Calculated properties

[r2SCAN] Li2CuMn3O8 in R-3m: largest atomic spin magnetic moment = 2.505 μB
[PBE] rhombohedral Fe2BiTiO6 in R3, no. 146: largest atomic spin magnetic moment = 4.111 μB
[r2SCAN] BaSrFeF6 in Aea2: largest atomic spin magnetic moment = 3.720 μB
[PBE+U] hexagonal InZnCr3O8 in P63mc, no. 186: largest atomic spin magnetic moment = 2.610 μB
[PBE] Mo3Mn3B8 in Pmm2: largest atomic spin magnetic moment = 1.970 μB
[r2SCAN] monoclinic Ni4Li3SbO8 in C2/m, no. 12: largest atomic spin magnetic moment = 1.660 μB
[r2SCAN] rhombohedral Fe4NiCdO8 in R3m, no. 160, on the lattice of MgNiFe4O8: largest atomic spin magnetic moment = 4.145 μB
[PBE] spinel MnFe2O4 in Fd-3m: largest atomic spin magnetic moment = 3.766 μB; vs experiment: ordered moment 4.6 μB (spinel, powder, for Mn, 4.2 K, mean over tetrahedral A site, about 81% Mn, rest Fe, neutron diffraction)
[r2SCAN] calcite-type vanadium borate, +2.4% biaxial strain in the (0001) plane: largest atomic spin magnetic moment = 1.899 μB
[optB88-vdW] MnCo3PbGa3 in R3: largest atomic spin magnetic moment = 3.063 μB
[LDA] paraelectric hexagonal YMO, spins ferromagnetic: largest atomic spin magnetic moment = 3.636 μB; vs experiment: YMnO3 (P63cm): ordered moment 3.09 μB (for Mn, at 1.5 K, by neutron diffraction, on a powder)
[PBE+U] monoclinic V3Fe4AgO12 in C2/m, no. 12: largest atomic spin magnetic moment = 4.250 μB